formula & symmetry & system & experiment & method & remark & result \\
\hline
tetragonal Ag₂CuF₈Sr & I4̄ & - & - & PBEsol & - & density of states within about 0.4 eV of the Fermi level 0.332 states/eV per atom; spin polarisation near the Fermi level 27.28 %; largest spin moment on one atom 0.512 μB \\
trigonal BiCsHIn & P3m1 & (0001) in-plane biaxial strain of -2% & - & BLYP & - & volume 37 Å³/atom \\
Ba2LaTaO6 & P21/c & -1.2% biaxial strain in the (010) plane & - & PET-MAD-S 1.6 (machine-learned potential) & - & volume 16 Å³/atom \\
hexagonal B₄CaNb & P6/mmm & - & - & PBEsol & - & formation energy -0.6 eV/atom \\
hexagonal CNb & P6₃/mmc & - & CNb (Fm-3m): shear modulus = 198 GPa (room-temperature experiment of Brown et al. 1966), Young's modulus = 580 GPa, Poisson's ratio = 0.22 (298 K) & PET-MAD-S 1.6 (machine-learned potential) & - & shear modulus (Hill average) 144.2 GPa; Young's modulus (Hill average) 364.8 GPa; energy relative to the rocksalt structure -9.74 meV/atom; Poisson's ratio (Hill average) 0.265; longitudinal speed of sound in a polycrystal 7.651 km/s; transverse speed of sound in a polycrystal 4.329 km/s \\
orthorhombic CuGaHg₂S₄ & Fmm2 & - & - & HSE06 & - & computed band gap 1.1 eV \\
tetragonal C₄Nb₄V & I4/m & at the lattice parameters of Nb₄ZrC₄ & - & r2SCAN & - & density of states within about 0.2 eV of the Fermi level 0.353 states/eV per atom; spin polarisation near the Fermi level 13.21 %; largest spin moment on one atom 1.614 μB \\
orthorhombic BaO₆SnZr₂ & Amm2 & - & - & HSE06@PBE & - & computed smallest direct gap 4.505 eV \\
tetragonal AgGa₂Pd & P4/mmm & at the lattice parameters of PdCuGa₂ & - & LDA & - & density of states within about 0.2 eV of the Fermi level 0.284 states/eV per atom; mean Fermi velocity 9.095 10⁵ m/s \\
tetragonal CoGa₅U & P4/mmm & uniaxially strained by +3% along [001] & - & HSE06 & - & density of states within about 0.2 eV of the Fermi level 0.287 states/eV per atom; energy relative to the unstrained cell 7.224 meV/atom; uniaxial stress, positive in tension 4.895 GPa \\
trigonal AlS & P3̄m1 & - & - & HSE06+D3 & - & computed band gap 2.4 eV \\
tetragonal GaNaTe₂ & I4/mcm & - & - & HSEsol & - & computed band gap 0.7 eV \\
tetragonal FeMnSe₂ & P4̄m2 & uniaxially strained by +3% along [001] & - & r2SCAN+D3(BJ) & - & volume 19 Å³/atom \\
orthorhombic PuSi & Pnma & - & - & r2SCAN-L & - & density of states within about 0.4 eV of the Fermi level 1.570 states/eV per atom; spin polarisation near the Fermi level 67.57 %; largest spin moment on one atom 5.246 μB \\
BiTe & P63/mmc & - & - & r2SCAN & - & mean Fermi velocity 4.704 10⁵ m/s \\
Ag2ZnSnS3Te & Cm & Cm order with 67% unlike pairs & - & PET-OMat-S (machine-learned potential) & - & energy relative to the Cm order with 100% unlike pairs 19.93 meV/atom \\
hexagonal Mo₂Ni₃Ru₃ & P6̄m2 & - & - & PBEsol & - & volume 13 Å³/atom \\
tetragonal Al₂NiPt & P4/mmm & shear strain of +3% between the [100] and [001] directions & - & HSE06 & - & computed band gap 0.0 eV \\
Mn4C & Pm-3m & - & - & r2SCAN & - & volume 12 Å³/atom \\
tetragonal IrNb & P4/mmm & - & Young's modulus = 268 GPa (L1_0) & LDA & - & density of states within about 0.2 eV of the Fermi level 0.806 states/eV per atom; mean Fermi velocity 6.241 10⁵ m/s; shear modulus (Hill average) 117.7 GPa; Young's modulus (Hill average) 312.5 GPa; elastic constant C11 487.1 GPa; elastic constant C12 151.1 GPa \\
triclinic ordered Zn₀.₈Hg₀.₂Se₀.₂Te₀.₈ & P1 & - & - & r2SCAN & - & electron effective mass 0.09 m_e \\
tetragonal GaLiO₄Zn₂ & I4̄2m & - & - & r2SCAN & - & electron effective mass 0.30 m_e \\
monoclinic Ge₃MoSiV & Cm & - & - & MACE-MPA-0 (machine-learned potential) & - & formation energy -0.2 eV/atom \\
Pt2Al & Pnma & +1.5% biaxial strain in the (100) plane & - & r2SCAN & - & density of states within about 0.4 eV of the Fermi level 0.353 states/eV per atom; energy relative to the unstrained cell 6.765 meV/atom; mean in-plane stress, positive in tension 4.904 GPa \\
WFeRu6 & P4/mmm & +2.25% shear strain between [001] and [110] & - & PBEsol & not the ground state & density of states within about 0.4 eV of the Fermi level 1.124 states/eV per atom; largest spin moment on one atom 1.768 μB; energy relative to the unstrained cell 4.550 meV/atom; shear stress 4.849 GPa \\
monoclinic Bi₂IInS₄ & C2/m & (001) in-plane biaxial strain of -3% & - & r2SCAN & - & computed smallest direct gap 1.737 eV \\
SrPdSn3 & I4mm & - & - & HSE12 & - & density of states within about 0.2 eV of the Fermi level 0.240 states/eV per atom; shear modulus (Hill average) 25.10 GPa; Young's modulus (Hill average) 66.67 GPa; elastic constant C11 95.75 GPa; elastic constant C12 41.89 GPa; elastic constant C13 54.53 GPa \\
trigonal RhC₆N₆H₃ & P3̄1m & under biaxial strain of +2.4% in the (0001) plane, other dimensions fixed & - & HSE06 & - & mean distance to the nearest neighbour 1.232 Å; shortest distance from C to its first shell of neighbours 1.152 Å; longest distance from C to its first shell of neighbours 1.152 Å \\
trigonal AsGa₃PSb & P3m1 & uniaxially strained by +1% along [0001] & - & r2SCAN & - & lattice constant a 4.062 Å; lattice constant c 40.33 Å; density 5.033 g/cm³; mean distance to the nearest neighbour 2.449 Å; shortest distance from Ga to its first shell of neighbours 2.364 Å; longest distance from Ga to its first shell of neighbours 2.671 Å \\
trigonal Au₃Ca₂Ga₂Pd & P3m1 & - & - & PBEsol & - & density of states within about 0.2 eV of the Fermi level 0.468 states/eV per atom \\
tetragonal PtV & P4/mmm & - & - & r2SCAN+SOC & - & density of states within about 0.2 eV of the Fermi level 0.637 states/eV per atom; mean Fermi velocity 4.785 10⁵ m/s \\
monoclinic C₁₀H₄F₃NO₂S & P2₁/c & external pressure of 2 GPa & - & HSE06+D3(BJ) & - & lowest optical phonon at the zone centre (negative if imaginary) 19.51 cm⁻¹ \\